Experiment gives MoTe2 (P21/m) a formation enthalpy of -84 kJ/mol, or -0.2902 eV/atom (powder, 298.15 K, quoted from O'Hare and Hope). We ran r2SCAN+rVV10 on β-molybdenum ditelluride (remark: doubtful: it includes the strain energy of another functional's geometry) and found that its heat of formation is -0.27 eV atom⁻¹.
When Pb2SSe (P3m1) is calculated with DFT (PBE), the heat of formation is -0.48 eV atom⁻¹.
We ran PET-OMAD-S+D3(BJ) (machine-learned potential) on Bi4SeS5 (Pm) and found that its heat of formation is -0.49 eV atom⁻¹.
When Heusler GaPd₂Li is calculated with DFT (PBE) (remark: doubtful: it includes the strain energy of another functional's geometry), the heat of formation is -0.68 eV atom⁻¹.
When a sheet of SnBiSbTe4 (C2/m) (1 layer) is calculated with DFT (PBE) (remark: doubtful: it includes the strain energy of another functional's geometry), the heat of formation is -0.19 eV atom⁻¹.
When ordered Hf₂Si₂PI₀.₅Cl₀.₅ (I4mm, #107) is calculated with DFT (PBE) (remark: doubtful: it includes the strain energy of another functional's geometry), the heat of formation is -0.67 eV atom⁻¹.
We ran DFT (PBEsol) on ordered Ga₀.₈Al₀.₂As (Imm2, #44) and found that its heat of formation is -0.33 eV atom⁻¹.
We ran SCAN on NbVTa₂O₁₀ (Amm2, #38) (remark: doubtful: it includes the strain energy of another functional's geometry) and found that its heat of formation is -2.81 eV atom⁻¹.